Simulation summary

According to GGA-PBE, K2PbSnCl6 (space group P4/mmm) has a ΔEf of -1.43 eV/atom.
According to GGA-PBEsol, CoFe (space group Pm-3m) has an incompressibility of 217 GPa. When it is measured, the bulk modulus is 188 GPa (300 K).
At the GW (G₀W₀@PBE) level, argutite (germania) (under uniaxial strain of -1% in the [001] direction) shows a calculated minimum direct band gap of 3.455 eV. Experiment gives unstrained GeO2 (rutile, P42/mnm) an optical gap of 5.35 eV (direct-allowed transition).
According to LDA, GeSc2Se2Te2 (space group I-4m2) (remark: doubtful: the gap is so narrow that the bands may be crossed or inverted) has a calculated band-gap energy of 0.14 eV.
At the HSE06@PBE level, Ga3PAs2 (space group P3m1) (ε = -3% along [1-100], all other strain components zero) shows a calculated band-gap energy of 1.35 eV.
At the GGA-PBE level, SnGe (space group Pmm2) (-1% uniaxial strain along [010]) (remark: doubtful) shows a density of states N(E) averaged over approximately EF ± 0.2 eV of 0.096 states/eV per atom.
According to RPBE, TaW (space group Cmmm) (+3% uniaxial strain along [100]) has a V/N of 17.4 Å3/atom.
At the r²SCAN level, InAuSb2 (space group P3m1) shows a density of states N(E) averaged over approximately EF ± 0.2 eV of 0.524 states/eV per atom and an average Fermi velocity of 6.536 10⁵ m/s.